Calculated properties

With TM, we obtain for LaAuGa₂Al₄ (P4/mmm, #123) a volume per atom of 19 Å³ per atom. Calculations on Kr (P6₃/mmc, #194) (under 4 GPa) with rev-vdW-DF2 yield a volume per atom of 32 Å³ per atom. With MACE-MPA-0 (machine-learned potential), we obtain for TaNbInC (P-3m1) a volume per atom of 16 Å³ per atom. With HSE06+D3(BJ), we obtain for C₄H₈N₂OS (P2₁/c, #14) (under 4 GPa) a volume per atom of 8 Å³ per atom. Experiment gives C4H8N2OS (P21/c) at ambient pressure a volume of 10.29 Å³/atom (298 K, diffraction). Calculations on Ir₅Pt (P4/mmm, #123) with GAM yield a volume per atom of 15 Å³ per atom. With DFT-r2SCAN, we obtain for NaTiS₂ (P3̄m1, #164) (under 10 GPa) a volume per atom of 16 Å³ per atom. When NaTiS2 (R-3m) at ambient pressure is measured, the volume is 17.87 Å³/atom (diffraction). Calculations on tetragonal tungsten bronze K₀.₆Li₀.₄NbO₃ (P4/mbm, #127) (-1.5% isotropic strain within the (110) plane) with DFT-r2SCAN yield a volume per atom of 12 Å³ per atom. Calculations on Ni4SnSb (P4mm) with r2SCAN+rVV10 yield a volume per atom of 14 Å³ per atom. With DFT-r2SCAN, we obtain for CrPt₂In (P4/mmm, #123) (+2.4% isotropic strain within the (001) plane) a volume per atom of 17 Å³ per atom. Calculations on K₂NbBr₄I₂ (I4/mmm, #139) with PET-OMat-S (machine-learned potential) yield a volume per atom of 38 Å³ per atom. Calculations on CoWAs₂ (P6₃/mmc, #194) with DFT-r2SCAN yield a volume per atom of 15 Å³ per atom. With DFT-r2SCAN, we obtain for Ag3BiSe4 (I-42m) (+2.4% biaxial strain in the (001) plane) a volume per atom of 28 Å³ per atom.